Computed values

crystal  symmetry  system  functional  remark  result  measured
triclinic MgHgPb2As3P  P1, No. 1  -  DFT-PBEsol  -  V/N 28.5 A^3/atom  -
monoclinic TaNbMoSi6  P2, No. 3  -  DFT-PBEsol  -  bulk modulus B0 200 GPa  -
orthorhombic ordered Zr1.5Ti1.5Te2  Amm2, No. 38  +2% uniaxial strain along [100]  HSE06+D3(BJ)  doubtful  density of states within about 0.2 eV of the Fermi energy 0.302 states/eV per atom  -
TaNbAsP3  P1  -  hybrid DFT (HSE06)  -  excess enthalpy over a mechanical mixture of Cm TaNbAs4 and Cm TaNbP4 7.676 meV atom⁻¹  -
tetragonal Ba2Cu2ZnO2Se2  I4/mmm, No. 139  -  DFT-PBEsol  -  heat of formation -1.44 eV atom⁻¹  -
rhombohedral CsAgF2  R-3m, No. 166  -  DFT (r2SCAN)  -  heat of formation -1.94 eV atom⁻¹  -
Sr6SiGeO2  Imm2  -  DFT-PBEsol  -  lowest optical phonon frequency at Γ (imaginary shown as negative) 13.90 1/cm  -
tetragonal Ti4Ag  I4/mmm, No. 139  -  SevenNet-l3i5 (machine-learned potential)  -  V/N 17.4 A^3/atom  -
rhombohedral Mg2PH  R-3m, No. 166  -  PBEsol on HSE06 bands + spin-orbit coupling  -  isotropic average of the electron mobility at T = 300 K 125.2 cm²/(V s); basal-plane component of the electron mobility tensor at 300 K 131.3 cm²/(V s); 300 K electron mobility along the crystallographic c-axis 113.0 cm²/(V s); hole mobility at 300 K averaged over x, y and z 24.52 cm²/(V s); hole mobility in the ab plane at 300 K 36.76 cm²/(V s); μh (∥ c, 300 K) 0.036 cm²/(V s)  -
monoclinic IrSbP  P2_1/c, No. 14  -1.5% biaxial strain in the (001) plane  DFT-PBEsol  -  lowest optical phonon frequency at Γ (imaginary shown as negative) 98.53 1/cm  -
cotunnite hafnium(IV) oxide  -  +1.2% biaxial strain in the (001) plane  DFT-PBEsol  -  static relative permittivity 28.7  HfO2 (phase not stated): static permittivity 25 (gate dielectric)
orthorhombic Ta2VCN2  Ama2, No. 40  -  DFT-PBEsol  without LO-TO splitting  maximum zone-center phonon frequency (no LO-TO splitting) 804 1/cm  -
ilmenite-type MnIrO3  -  -  SCAN  not the ground state; doubtful: it includes the strain energy of another functional's geometry  heat of formation -1.27 eV atom⁻¹  -
trigonal Y4Sb2S3  P-3m1, No. 164  -  rVV10  -  density of states within about 0.2 eV of the Fermi energy 0.152 states/eV per atom; G_VRH 16.29 GPa; Young's modulus E in the Hill approximation 42.94 GPa; C11 83.91 GPa; C12 26.92 GPa; C13 23.56 GPa  -
A15 Cr3Ge  -  -3% biaxial strain in the (001) plane  DFT (LDA)  without LO-TO splitting  maximum zone-center phonon frequency (no LO-TO splitting) 384 1/cm  -
monoclinic Cu4SnGeS6  Cm, No. 8  +1% biaxial strain in the (100) plane  DFT-PBEsol  -  lattice parameter along the a axis 6.457 Å; lattice parameter b 11.34 Å; c-axis lattice parameter 6.558 Å; ρ 4.656 g cm⁻³; nearest-neighbor distance averaged over all atoms 2.278 Å; minimum first-shell distance around S 2.256 Å  -
cubic Rb2SrOsO6  Fm-3m, No. 225  -  DD-RSH-CAM  -  calculated band-gap energy 2.86 eV  -
tetragonal MnGaGe  P4/nmm, No. 129  -  DFT (r2SCAN)  without LO-TO splitting  maximum zone-center phonon frequency (no LO-TO splitting) 256 1/cm  -
orthorhombic ordered Ga0.25Al0.75N  Amm2, No. 38  -  hybrid DFT (HSE06)  -  calculated band-gap energy 4.42 eV  Ga0.25Al0.75N (alloy, P63mc): band gap 5.2 eV (film, doped, 295 K, photoluminescence)
Ag3HfF7  Cm  -  MS0  -  calculated band-gap energy 1.84 eV  -
rhombohedral Au3In4  R-3m, No. 166  -  DFT (r2SCAN)  -  heat of formation -0.21 eV atom⁻¹  -
orthorhombic BeCd2S2Se  Imm2, No. 44  -  DFT-PBEsol  doubtful  static relative permittivity 10.0  -
GaAlBi2  R3m  -  DFT (r2SCAN)  without LO-TO splitting  maximum zone-center phonon frequency (no LO-TO splitting) 289 1/cm  -
trigonal InGa2AsSb2  P3m1, No. 156  -2.4% biaxial strain in the (0001) plane  v2-sregTM  -  density of states within about 0.2 eV of the Fermi energy 0.066 states/eV per atom  -
rhombohedral CaCd2Zn2Te5  R3m, No. 160  +1.5% uniaxial strain along [0001], other dimensions held  DFT-PBEsol  without LO-TO splitting  maximum zone-center phonon frequency (no LO-TO splitting) 224 1/cm  -
cubic Y2AuPd  Fm-3m, No. 225  -  vdW-DF3-opt2  without LO-TO splitting  maximum zone-center phonon frequency (no LO-TO splitting) 165 1/cm  -
orthorhombic TaNbMo  Imma, No. 74  on the lattice of ZrNbMo  HSEsol  -  calculated band-gap energy 0.00 eV  -
trigonal TaTiMoS6  P3m1, No. 156  -  r²SCAN+D3(BJ)  without LO-TO splitting  maximum zone-center phonon frequency (no LO-TO splitting) 449 1/cm  -
orthorhombic MgBe3S2Te2  Amm2, No. 38  -  DFT-PBEsol  without LO-TO splitting  maximum zone-center phonon frequency (no LO-TO splitting) 540 1/cm  -
rhombohedral Ca2AlBiO6  R3, No. 146  -  r²SCAN+D3(BJ)-ATM  doubtful: it includes the strain energy of another functional's geometry  heat of formation -2.54 eV atom⁻¹  -
PbCd3Se4  I-42m  -  DFT (LDA)  -  V/N 29.4 A^3/atom  -
rhombohedral ordered BaGa0.5Al0.5  R3m, No. 160  -  r²SCAN+D3(BJ)  -  lowest optical phonon frequency at Γ (imaginary shown as negative) 54.23 1/cm  -